niobium phosphide (I41md) (under biaxial strain of -2% in the (001) plane) was studied in PBEsol (remark: without LO-TO splitting), where its ω_max(Γ) equals 396 cm-1. In experiments on unstrained NbP (I41md), the highest zone-centre phonon is 391 cm⁻¹ (single crystal, Raman at room temperature).

WPtSe4 (P2/m) was studied in r²SCAN+rVV10, where its E_f equals -0.25 eV/atom.

Within LDA, MoRh5 (Cm) is found to have a density of 12.50 g/cm³, an average nearest-neighbor distance ⟨d_NN⟩ of 2.633 Å, an a-axis lattice constant of 9.833 Å, a b of 2.691 Å, a c-axis length of 6.324 Å and a lattice parameter β (conventional cell) of 104.2 deg.

Within PW91, AlBN2 (Cm) (under biaxial strain of +0.5% in the (001) plane) is found to have an elastic strain energy of 0.732 meV/atom and a mean in-plane normal stress in the tension-positive convention of 2.584 GPa.

Within rev-vdW-DF2, AlB2N3 (C2/m) is found to have a calculated electronic band gap of 2.89 eV.

Within r²SCAN+rVV10, bismuth (Fm-3m) is found to have an average volume per atom of 30.9 Å³ per atom. In the lab, Bi (R-3m) shows a volume of 35.39 Å³/atom (diffraction).

AgSbSSe (R3m) was studied in r²SCAN (remark: doubtful), where its electron effective mass m* equals 0.61 mₑ.

Within SevenNet-0 (machine-learned potential), MgPtO2 (R-3m) is found to have an E_f of -1.41 eV/atom.

Within PBE, LiHTaNbO6 (R3) is found to have a density of 5.612 g/cm³, an average nearest-neighbor distance ⟨d_NN⟩ of 1.762 Å, an a-axis lattice constant of 5.163 Å, a c-axis length of 14.53 Å and an average of the 12 shortest interatomic distances from the H site of 2.555 Å.

Cd2SeTe (P3m1) was studied in B3LYP, where its calculated E_g^dir equals 1.297 eV.

Within SevenNet-l3i5 (machine-learned potential), InAl3N4 (P3m1) is found to have an average volume per atom of 11.9 Å³ per atom.

NaSbTe2 (P3m1) was studied in PBE, where its electron effective mass m* equals 0.16 mₑ.

Nb6CN2 (P312) was studied in PBEsol, where its E_f equals -0.94 eV/atom.

Within MACE-MPA-0 (machine-learned potential), Sc2InGaO6 (Cm) is found to have an E_f of -2.69 eV/atom.

wurtzite SiGe (P63mc) was studied in r²SCAN, where its E_f equals 0.04 eV/atom.

Ag12Sn3Sb (Pmm2) (uniaxially strained by -3% along [100]) was studied in MACE-MPA-0 (machine-learned potential), where its average volume per atom equals 19.5 Å³ per atom.

Within PET-OMAD-S (machine-learned potential), cubic perovskite LAO (uniaxially strained by +1.5% along [110]) is found to have an elastic strain energy of 2.663 meV/atom and a uniaxial normal stress (compression negative) of 5.110 GPa.

Within r²SCAN, BaSrRuTiO6 (F-43m) (remark: doubtful: it includes the strain energy of another functional's geometry) is found to have an E_f of -2.76 eV/atom.

MgFBr (P63/mmc) (+1.2% uniaxial strain along [1-100]) was studied in LAK, where its electron effective mass m* equals 0.39 mₑ.

Ba2MnCrO6 (P4/mmm) was studied in PBEsol (remark: not the ground state), where its bulk modulus K equals 175 GPa.

NiCo2SiGe (P-6m2) (under biaxial strain of +3% in the (0001) plane) was studied in r²SCAN, where its near-Fermi-level density of states (DOS, window half-width ≈ 0.2 eV) equals 1.043 states/eV per atom.

Within r²SCAN, Ag3In3Bi2 (Pm) (pressure: 6 GPa) is found to have a near-Fermi-level density of states (DOS, window half-width ≈ 0.2 eV) of 0.340 states/eV per atom.

Within PBEsol, HfTiSi2 (Cmmm) (pressure: 5 GPa) is found to have an a-axis lattice constant of 3.707 Å, a b of 4.307 Å, a c-axis length of 7.537 Å, a density of 7.798 g/cm³, an average nearest-neighbor distance ⟨d_NN⟩ of 2.609 Å and a smallest first-neighbour distance of silicon of 2.575 Å.

CsLuFeO3 (Imm2) was studied in LDA, where its density equals 8.008 g/cm³, its average nearest-neighbor distance ⟨d_NN⟩ equals 2.053 Å, its a-axis lattice constant equals 3.556 Å, its b equals 4.049 Å, its c-axis length equals 11.86 Å and its average of the 4 shortest interatomic distances from the Fe site equals 1.990 Å.

Ba2ZrNbO6 (P4/mmm) was studied in MACE-MPA-0 (machine-learned potential), where its wavenumber of the lowest-lying optical phonon at the Brillouin zone centre (negative if imaginary) equals 72.59 cm-1.

Nb2CN (R-3m) (+1.6% axial strain along [0001] at fixed cross-section) was studied in PBE, where its average nearest-neighbor distance ⟨d_NN⟩ equals 2.216 Å, its smallest first-neighbour distance of niobium equals 2.186 Å and its maximum first-shell bond length around niobium equals 2.307 Å.

Within PBE+D3(BJ), NbSe2Br2 (C2/m) (under biaxial strain of +1.2% in the (001) plane) (remark: doubtful) is found to have an average ε_∞ of 7.308 and an isotropically averaged refractive index n(λ → ∞) of 2.703.

Within RPBE, a sheet of ZrNBr (+2% biaxial strain in its plane) is found to have an electron effective mass m* of 0.60 mₑ.

Within PBEsol, Al4PAs2Sb (R3m) (+0.5% uniaxial strain along [0001]) is found to have an average volume per atom of 23.8 Å³ per atom.

titanium arsenide (Fm-3m) (under biaxial strain of -3% in the (001) plane) was studied in PET-OMat-S (machine-learned potential), where its elastic strain energy equals 31.90 meV/atom and its mean in-plane normal stress in the tension-positive convention equals -10.49 GPa.

TiSi6C7 (R3m) (under biaxial strain of +1.5% in the (0001) plane) was studied in PBEsol, where its harmonic mean of the directional hole effective masses equals 3.104 mₑ, its elastic strain energy equals 7.699 meV/atom and its mean in-plane normal stress in the tension-positive convention equals 7.551 GPa.

WTeO6 (R-3) (under biaxial strain of +2% in the (0001) plane) was studied in HSE06@PBE, where its calculated electronic band gap equals 2.94 eV.